Within PET-OMat-S (machine-learned potential), tetragonal VWCr2N2 (P4mm, tetragonal) (remark: without LO-TO splitting) is found to have a highest-frequency Γ mode without LO–TO splitting of 621 cm⁻¹.
Within PET-MAD-S 1.6 (machine-learned potential), orthorhombic Au2CuInSn4 (Pmn21, orthorhombic) (under an applied pressure of 1.5 GPa) is found to have a mean atomic volume of 22.7 A^3/atom.
In experiments on Na2Te (Fm-3m) at ambient pressure, the volume is 32.60 Å³/atom (diffraction). Within DFT (PBE), hexagonal Na2Te (sodium telluride) (P63/mmc, hexagonal) (under an applied pressure of 0.5 GPa) is found to have a mean atomic volume of 27.7 A^3/atom.
Within PBE+U, CaCu3Cr4O12 (Im-3) is found to have a mean atomic volume of 10.0 A^3/atom.
Mg3Hf2O7 (Cmc21) (+3% biaxial strain in the (001) plane) was studied in DFT (PBEsol), where its mean atomic volume equals 11.6 A^3/atom.
monoclinic YNbNiZn (Pm, monoclinic) was studied in revPBE (remark: doubtful: it includes the strain energy of another functional's geometry), where its ΔHf equals -0.04 eV atom⁻¹.
Ru5Si3 (P63/mcm) (on the lattice of Fe5Si3) was studied in DFT (PBE), where its DOS within ~0.4 eV of EF equals 0.696 states/eV per atom.
Within DFT-LDA, monoclinic Al2B4N5P (Cm, monoclinic) (under an applied pressure of 1 GPa) is found to have a mean atomic volume of 11.3 A^3/atom.
InAlAsSb (R3m) was studied in PBE+D3(BJ), where its ΔHf equals -0.18 eV atom⁻¹.
monoclinic I2O5 (diiodine pentoxide) (P21/c, monoclinic) (+3% biaxial strain parallel to (010), zero out-of-plane strain) was studied in HSE06@PBE, where its calculated energy band gap equals 4.05 eV.
orthorhombic NbW3 (Cmmm, orthorhombic) was studied in DFT (PBEsol), where its mean atomic volume equals 16.0 A^3/atom.
rhombohedral SrZr3O6 (R32, rhombohedral) (lattice fixed to that of SrTi3O6) was studied in DFT (PBEsol), where its avg. NN distance rNN equals 2.015 Å and its average distance from the Zr site to its first coordination shell equals 1.997 Å.
trigonal Cd3S2Te (P3m1, trigonal) was studied in CHGNet 0.3.0 (machine-learned potential) (remark: without LO-TO splitting), where its highest-frequency Γ mode without LO–TO splitting equals 234 cm⁻¹.
Cu2GaBTe4 (I-4) was studied in vdW-DF-cx (remark: doubtful: it includes the strain energy of another functional's geometry), where its ΔHf equals -0.01 eV atom⁻¹.
Within PET-OMAD-S (machine-learned potential), rhombohedral Pb5C4Ge (R3m, rhombohedral) (under an applied pressure of 5 GPa) is found to have a mean atomic volume of 19.3 A^3/atom.
Within HSE06 hybrid DFT, tetragonal CaPbCl4 (P4/nmm, tetragonal) is found to have a calculated energy band gap of 4.22 eV.
Si7C6Ge (R3m) (at 2 GPa) was studied in rev-vdW-DF2, where its unit-cell parameter a equals 3.058 Å, its c equals 60.76 Å, its volumetric mass density equals 3.454 g/cm3, its avg. NN distance rNN equals 1.923 Å, its shortest Si–neighbor distance in the first coordination shell equals 1.874 Å and its distance from Si to its farthest first-shell neighbor equals 1.907 Å.
tetragonal Cs3BrI2 (I4/mmm, tetragonal) (-2.25% biaxial strain parallel to (001), zero out-of-plane strain) was studied in r2SCAN meta-GGA, where its calculated energy band gap equals 4.49 eV.
Within DFT (PBE), orthorhombic ordered Ga0.8Al0.2P (Imm2, orthorhombic) is found to have a hole eff. mass (directional harmonic avg.) of 0.230 m_0.
Within PBE+U, orthorhombic HfGeO4 (hafnium germanate) (Cmmm, orthorhombic) is found to have an electron band mass of 0.32 m_0.
Within PET-OMat-S (machine-learned potential), orthorhombic MnFeNi2 (Pmmm, orthorhombic) is found to have a mean atomic volume of 11.7 A^3/atom.
Within DFT (PBEsol), orthorhombic AgCdVO4 (Pnma, orthorhombic) (-3.6% strain applied along the [001] axis) is found to have a calculated min. direct gap of 1.841 eV.
Experiment gives Si2N2O (Cmc21) at ambient pressure a volume of 11.76 Å³/atom (diffraction). Si2N2O (Cmc21) (at 4 GPa) was studied in SCAN, where its mean atomic volume equals 11.4 A^3/atom.
Within DFT-LDA, rhombohedral Co3NiAl4 (R3, rhombohedral) is found to have a DOS within ~0.2 eV of EF of 0.776 states/eV per atom.